- Sc3ZnAl7Ge (space group Pmmm): r2SCAN, harmonic lowest optical phonon at Γ (negative if imaginary) by r2SCAN 93 cm⁻¹
- LiGe (space group P4/mmm): DFT-r2SCAN ratio of the second-greatest to the greatest of the three principal plasma energies 1, share of sunlight that a flat surface absorbs 16 %, transmittance of daylight through a film 10 nm thick 26 %, plasmonic quality −ε1/ε2 at 633 nm 2.09, reflectance at 633 nm 87 %, contrast of the reflectance between polarisations at 633 nm 0 points
- LaTaO4 (space group P2/c): DFT-r2SCAN formation energy -3.52 eV per atom
- CsZnAlAs2 (space group I-4m2), temperature: 300: Boltzmann equation in PET-MAD, on a structure that the potential relaxed and DFT didn't share of the lattice thermal conductivity that is tunnelling between modes at 300 K by the Boltzmann equation in a learned potential 4.57 %, share of the heat-carrying phonons' scattering that is by four-phonon collisions at 300 K by the Boltzmann equation in a learned potential 21.6 %, free path beyond which half of the heat is carried at 300 K by the Boltzmann equation in a learned potential 9.4 nm, lattice thermal conductivity along a at 300 K by the Boltzmann equation in a learned potential 2.25 W/(m K), lattice thermal conductivity along b at 300 K by the Boltzmann equation in a learned potential 2.25 W/(m K), lattice thermal conductivity along c at 300 K by the Boltzmann equation in a learned potential 0.72 W/(m K)
- HBO2 (space group Cc): DFT-r2SCAN (remark: without LO-TO splitting) highest zone-center phonon 3193 cm⁻¹
- Cd2SnGeO6 (space group R3), temperature: 300, bands: hse06, carriers: electrons, doping: 19: strained cells' stresses (r2SCAN) longitudinal modulus, as AMSET was given it 232 GPa
- Ni13VO16 (space group P4/mmm): r2SCAN+U density 6.14 g/cm³, energy above competing phases 67 meV/atom
- GaAlP2 (space group P-4m2): G0W0@r2SCAN (with r2SCAN's spin-orbit coupling added) calculated least direct gap by G0W0 with spin-orbit coupling 2.55 eV, calculated excess of the least direct gap over the band gap by G0W0 with spin-orbit coupling 0.09 eV
- HgSi3C3 (space group Pm-3n): DFT-r2SCAN density 6.42 g/cm³, energy above competing phases 492 meV/atom, cohesive energy 5.09 eV/atom
- NaMo3Tc3Te3Se5 (space group R3): r2SCAN+rVV10 volume 22.2 Å³ per atom
- ZnCoS2 (space group P-4m2): DFT-PBEsol calculated least direct gap 0.14 eV
- Cs3Al3Ti4SiO16 (space group P-42m): r2SCAN, static, by perturbation theory largest static d for like polarisations 4.39 pm/V, powder-averaged static d 3.21 pm/V
- SrB2O4 (space group Pbcn): r2SCAN, of the electrons alone, at long wavelengths birefringence 0.134, refractive index 1.626; vs experimental value: refractive index = 1.65 (powder, at 589 nm, middle principal value, grain immersion)
- TiNb2C3 (space group P-3m1), (10-12) surface: DFT-r2SCAN work function 3.65 eV
- FeB-type ZrGe, (210) face: DFT-r2SCAN work function 4.12 eV
- K5MnZrNbO5F6 (space group P-421m): PBEsol+U electronic permittivity 3.14, lowest optical vibration 36 cm⁻¹, highest vibration at Γ, with the longitudinal shift 849 cm⁻¹, largest principal refractive index 1.85, largest principal Born charge of Zr 7.58 e